{"compound": "RuIrO4 (ruthenium iridium oxide)", "space_group": "Cmmm, no. 65", "system": "-2.4% (010) biaxial strain", "method": "DFT-r2SCAN", "lattice constant a [Å]": 6.194, "lattice constant b [Å]": 6.441, "lattice constant c [Å]": 3.073, "density [g/cm³]": 9.679, "mean distance to the nearest neighbour [Å]": 1.927, "shortest distance from Ir to its first shell of neighbours [Å]": 1.958}
{"compound": "LuAgZnP2", "space_group": "P3m1", "system": "-1% uniaxial strain along [0001]", "method": "DFT-PBEsol", "lattice constant a [Å]": 4.012, "lattice constant c [Å]": 6.463, "density [g/cm³]": 7.561, "mean distance to the nearest neighbour [Å]": 2.526, "shortest distance from Ag to its first shell of neighbours [Å]": 2.484, "longest distance from Ag to its first shell of neighbours [Å]": 2.852}
{"compound": "LiCu3O2 (lithium copper oxide)", "space_group": "R-3m, no. 166", "system": "under an applied pressure of 2.5 GPa", "method": "DFT-PBEsol", "lattice constant a [Å]": 5.882, "lattice constant c [Å]": 7.289, "density [g/cm³]": 5.236, "mean distance to the nearest neighbour [Å]": 1.800, "mean distance from the Li site to its 2 nearest neighbours [Å]": 1.784}
{"compound": "Li4Fe4As3Bi", "space_group": "P4mm, no. 99", "method": "DFT-PBEsol", "lattice constant a [Å]": 5.403, "lattice constant c [Å]": 6.216, "density [g/cm³]": 6.267, "mean distance to the nearest neighbour [Å]": 2.479, "shortest distance from Bi to its first shell of neighbours [Å]": 2.568, "longest distance from Bi to its first shell of neighbours [Å]": 2.754}
{"compound": "LaCuSTe", "space_group": "P21/c", "system": "+1.5% biaxial strain in the (010) plane", "method": "DFT-r2SCAN", "lattice constant a [Å]": 6.608, "lattice constant b [Å]": 7.712, "lattice constant c [Å]": 7.624, "density [g/cm³]": 6.211, "mean distance to the nearest neighbour [Å]": 2.544, "shortest distance from La to its first shell of neighbours [Å]": 2.891, "observed": "LaCuSTe (P21/c): a = 6.495, b = 7.769, c = 7.466 Å (153 K, X-ray diffraction, on the paper's own axes)"}
{"compound": "V-Ni-Al compound VNi9Al2", "space_group": "P4/mmm, no. 123", "method": "DFT-PBE", "lattice constant a [Å]": 3.556, "lattice constant c [Å]": 10.61}
{"compound": "ZnPb2SnO5 (zinc lead tin oxide)", "space_group": "P3m1, no. 156", "system": "+0.8% (0001) biaxial strain", "method": "rev-vdW-DF2", "lattice constant a [Å]": 3.378, "lattice constant c [Å]": 14.67, "density [g/cm³]": 7.772, "mean distance to the nearest neighbour [Å]": 2.165, "shortest distance from Sn to its first shell of neighbours [Å]": 2.141, "longest distance from Sn to its first shell of neighbours [Å]": 2.204}
{"compound": "NbVCN", "space_group": "P3m1, no. 156", "system": "-1.5% (0001) biaxial strain", "method": "DFT-r2SCAN", "lattice constant a [Å]": 2.895, "lattice constant c [Å]": 5.310, "density [g/cm³]": 7.318, "mean distance to the nearest neighbour [Å]": 2.101, "shortest distance from C to its first shell of neighbours [Å]": 2.059, "longest distance from C to its first shell of neighbours [Å]": 2.174}
{"compound": "Pb2GeSn", "space_group": "P3m1, no. 156", "method": "DFT-PBE", "lattice constant a [Å]": 4.120, "lattice constant c [Å]": 9.464, "density [g/cm³]": 7.229, "mean distance to the nearest neighbour [Å]": 2.814}
{"compound": "GaIn5Te2Se4", "space_group": "P3m1, no. 156", "system": "uniaxially strained by +1.5% along [11-20]", "method": "PBE+D3(BJ)", "lattice constant a [Å]": 4.097, "lattice constant c [Å]": 24.91, "density [g/cm³]": 5.521, "mean distance to the nearest neighbour [Å]": 2.696, "shortest distance from Te to its first shell of neighbours [Å]": 2.815, "longest distance from Te to its first shell of neighbours [Å]": 2.820}
{"compound": "Zr4CoAs (zirconium cobalt arsenide)", "space_group": "P4/mcc, no. 124", "method": "DFT-PBE", "lattice constant a [Å]": 6.488, "lattice constant c [Å]": 5.517}
{"compound": "Mn-Fe-Ni compound MnFe2Ni9", "space_group": "P4/mmm, no. 123", "method": "DFT-PBEsol", "lattice constant a [Å]": 3.496, "lattice constant c [Å]": 10.48, "density [g/cm³]": 9.007, "mean distance to the nearest neighbour [Å]": 2.457, "shortest distance from Mn to its first shell of neighbours [Å]": 2.472, "longest distance from Mn to its first shell of neighbours [Å]": 2.494}
{"compound": "AlBN2", "space_group": "P3m1, no. 156", "system": "-3% (0001) biaxial strain", "method": "DFT-PBEsol", "lattice constant a [Å]": 2.766, "lattice constant c [Å]": 4.718, "density [g/cm³]": 3.497, "mean distance to the nearest neighbour [Å]": 1.624, "shortest distance from N to its first shell of neighbours [Å]": 1.518, "longest distance from N to its first shell of neighbours [Å]": 1.889}
{"compound": "InN (indium nitride)", "method": "DFT-PBEsol", "lattice constant a [Å]": 3.531, "lattice constant c [Å]": 5.703, "density [g/cm³]": 6.947, "mean distance to the nearest neighbour [Å]": 2.152, "observed": "a = 3.533, c = 5.693 Å (300 K), density = 6.88 g/cm³"}
{"compound": "CdZnW2O8", "space_group": "P2", "method": "DFT (LDA)", "lattice constant a [Å]": 4.782, "lattice constant b [Å]": 5.769, "lattice constant c [Å]": 4.970, "density [g/cm³]": 8.157, "mean distance to the nearest neighbour [Å]": 1.886, "β of the conventional cell [°]": 90.90}
{"compound": "SnSiO4", "space_group": "Cmmm, no. 65", "system": "uniaxially strained by +0.5% along [001]", "method": "DFT-PBE", "lattice constant a [Å]": 6.314, "lattice constant b [Å]": 6.500, "lattice constant c [Å]": 2.994, "density [g/cm³]": 5.697, "mean distance to the nearest neighbour [Å]": 1.855, "shortest distance from O to its first shell of neighbours [Å]": 1.772}